Simulation summary

Compound  Symmetry  Case  experiment  Theory  Average volume per atom [A^3/atom]
NbSi₇O₁₆  P1  -  -  r²SCAN  15.9
In₂Ir₃Zr₂  R3̄m  -  -  r²SCAN  19.1
Na2Sn2Se3  P21/c  -  -  r2SCAN+rVV10  27.0
Tc₂Ac₅O₁₂  C2/m  -  -  r²SCAN  16.5
ordered In₀.₈₇₅Ga₀.₁₂₅Sb  P4̄m2  -  -  HSE06+D3  32.6
Mn₂NiS₄  Fd3̄m  -  -  r²SCAN  16.9
Pt₃Ba₄O₉  P1  -  -  HSE  15.8
monoclinic WZnO₄  -  -  volume 11.03 Å³/atom (diffraction)  r2SCAN+rVV10  10.9
YTi2Pd9  P4/mmm  -  -  r²SCAN  15.5
Ti₅Fe₁₁O₂₄  P1  -  -  r²SCAN  10.2
W₁₆BiBa₇O₄₈  P1  -  -  r2SCAN+U  15.5
InSb2Se3  P-3m1  -  -  r2SCAN+rVV10  27.5
ordered Ba₀.₅Ca₀.₅O₂  P1̄  -  -  r²SCAN  15.0
Dy4GeTe3  Cmmm  -  -  r2SCAN+rVV10  27.8
Ga₂CaS₄  Cccm  -  Ga2CaS4 (P21/c): volume 22.55 Å³/atom (270 K, diffraction)  r²SCAN  22.2
NaCuO  I4/mmm  -  volume 15.27 Å³/atom (diffraction)  r²SCAN  14.9
La8Cu7AsO24  Pm-3m  -  -  r2SCAN+U  11.5
Sn₄MnSe₅  I4  -  -  r²SCAN  26.7
Li7Ag24  P4/mmm  no spin  -  r²SCAN  17.0
Zr2NiP  P21/m  -  -  r²SCAN  16.7
GaHg₂CuTe₄  I4̄  -  -  r²SCAN  31.1
Ag₂GeO₃  P2₁2₁2₁  -  -  r2SCAN+rVV10  14.1
GdNaCs₂I₆  Fm3̄m  -  -  r²SCAN  46.6
Bi₄Rh₇S₄  C2/m  -  -  r²SCAN  19.2
CuNb₅  P4/mmm  -  -  GGA-PBEsol  16.6
BiCsF₆  Fm3̄m  -  BiCsF6 (R-3): volume 18.78 Å³/atom (diffraction)  r2SCAN+rVV10  30.3
TiBaF₆  R3̄m  -  -  r²SCAN  14.3
AlFeMn  P6₃/mmc  -  -  r²SCAN  13.4
Ca8La8Mn7Fe8ScO48  P1  -  -  r2SCAN+U  11.4
Hg₃Mg₄CaSi₈P₁₆  I4̄  -  -  r2SCANh  21.2
Cd2ZnTe3  Cc  -  -  r²SCAN  32.8
Cu2BeSiTe4  I-42m  -  -  HSE06+D3  23.9